{"compound": "HfCo5", "space_group": "F-43m, no. 216", "method": "r²SCAN", "average volume per atom [A^3/atom]": 12.4}
{"compound": "Ba2Fe2SiO7", "space_group": "Cmm2", "method": "r²SCAN+U", "average volume per atom [A^3/atom]": 15.8}
{"compound": "K8SnSb4", "space_group": "Fd-3m, no. 227", "method": "r²SCAN", "average volume per atom [A^3/atom]": 42.0, "measured": "volume 41.48 Å³/atom (diffraction)"}
{"compound": "Li2Ni9Si3O16", "space_group": "Cm, no. 8", "method": "r²SCAN", "average volume per atom [A^3/atom]": 9.0}
{"compound": "BaNi2Ge2", "space_group": "I4/mmm, no. 139", "method": "r²SCAN", "average volume per atom [A^3/atom]": 20.3}
{"compound": "TlBa2Sr2V3O12", "space_group": "I41/acd", "method": "r²SCAN", "average volume per atom [A^3/atom]": 16.5}
{"compound": "Zn2SiO4", "space_group": "Pc, no. 7", "method": "r²SCAN", "average volume per atom [A^3/atom]": 12.3, "measured": "Zn2SiO4 (R-3): volume 12.52 Å³/atom (diffraction)"}
{"compound": "ZnBe13S15", "space_group": "P3m1, no. 156", "method": "r²SCAN", "average volume per atom [A^3/atom]": 14.9}
{"compound": "CaTm5MgS8", "space_group": "P42/mmc, no. 131", "method": "r²SCAN", "average volume per atom [A^3/atom]": 21.3}
{"compound": "inverse spinel MgIn2O4", "space_group": "Imma, no. 74", "method": "r²SCAN", "average volume per atom [A^3/atom]": 12.5}
{"compound": "LaMoN3", "space_group": "R3c", "method": "r²SCAN", "average volume per atom [A^3/atom]": 13.1}
{"compound": "Sc3MgAl12", "space_group": "Im-3m", "method": "r²SCAN", "average volume per atom [A^3/atom]": 17.1}
{"compound": "Na3LiCd2Ge2Se8", "space_group": "P-4", "method": "r²SCAN+rVV10", "average volume per atom [A^3/atom]": 26.7}
{"compound": "Cs5Co9CuAs10", "space_group": "I-4, no. 82", "method": "r²SCAN", "average volume per atom [A^3/atom]": 22.3}
{"compound": "LaRhWO6", "space_group": "C2/m, no. 12", "method": "r²SCAN+U", "average volume per atom [A^3/atom]": 13.1}
{"compound": "LiCaGa2", "space_group": "Cmcm, no. 63", "method": "r²SCAN+rVV10", "average volume per atom [A^3/atom]": 19.9}
{"compound": "Hf4NbTe2", "space_group": "I4/mmm", "method": "r²SCAN+rVV10", "average volume per atom [A^3/atom]": 23.6}
{"compound": "Sr3W2O7", "space_group": "I4/mmm, no. 139", "method": "r²SCAN", "average volume per atom [A^3/atom]": 13.6}
{"compound": "SrIrO4", "space_group": "Cm, no. 8", "method": "r²SCAN", "average volume per atom [A^3/atom]": 15.5}
{"compound": "Na2SO3", "space_group": "P-3, no. 147", "method": "HSE06+D3", "average volume per atom [A^3/atom]": 12.5, "measured": "volume 13.10 Å³/atom (diffraction)"}
{"compound": "NaCa3Y4Ir16", "space_group": "P-43m", "method": "r²SCAN", "average volume per atom [A^3/atom]": 17.7}
{"compound": "Cu7Ni2Te12", "space_group": "P-31m, no. 162", "method": "r²SCAN+rVV10", "average volume per atom [A^3/atom]": 23.3}
{"compound": "HgGa2Si6Se2", "space_group": "P-3m1", "method": "r²SCAN+rVV10", "average volume per atom [A^3/atom]": 23.0}
{"compound": "In8PbSn2", "space_group": "I4/mmm, no. 139", "method": "GGA-PBEsol", "average volume per atom [A^3/atom]": 26.2}
{"compound": "PbGa2O4", "space_group": "Pnma, no. 62", "method": "GGA-PBEsol", "average volume per atom [A^3/atom]": 13.8, "measured": "PbGa2O4 (P1): volume 15.07 Å³/atom (diffraction)"}
{"compound": "Bi3O3S", "space_group": "P-31m, no. 162", "method": "r²SCAN", "average volume per atom [A^3/atom]": 19.4}
{"compound": "Ba4CaTiNb2O12", "space_group": "P63mc, no. 186", "method": "r²SCAN", "average volume per atom [A^3/atom]": 14.8}
{"compound": "Ca3Cu5O8", "space_group": "P4/mmm, no. 123", "method": "r²SCAN+U", "average volume per atom [A^3/atom]": 11.8}
{"compound": "Cu2S", "space_group": "Cmcm, no. 63", "method": "HSE", "average volume per atom [A^3/atom]": 17.2, "measured": "Cu2S (P43212): volume 15.02 Å³/atom (diffraction)"}
{"compound": "Mg2HfB6", "space_group": "Cmmm", "method": "GGA-PBEsol", "average volume per atom [A^3/atom]": 9.6}
{"compound": "MgO2", "space_group": "Pnnm, no. 58", "method": "r²SCAN", "average volume per atom [A^3/atom]": 9.6}
{"compound": "Ag2Ni2(TeO3)3", "space_group": "R3, no. 146", "method": "r²SCAN+U", "average volume per atom [A^3/atom]": 14.4}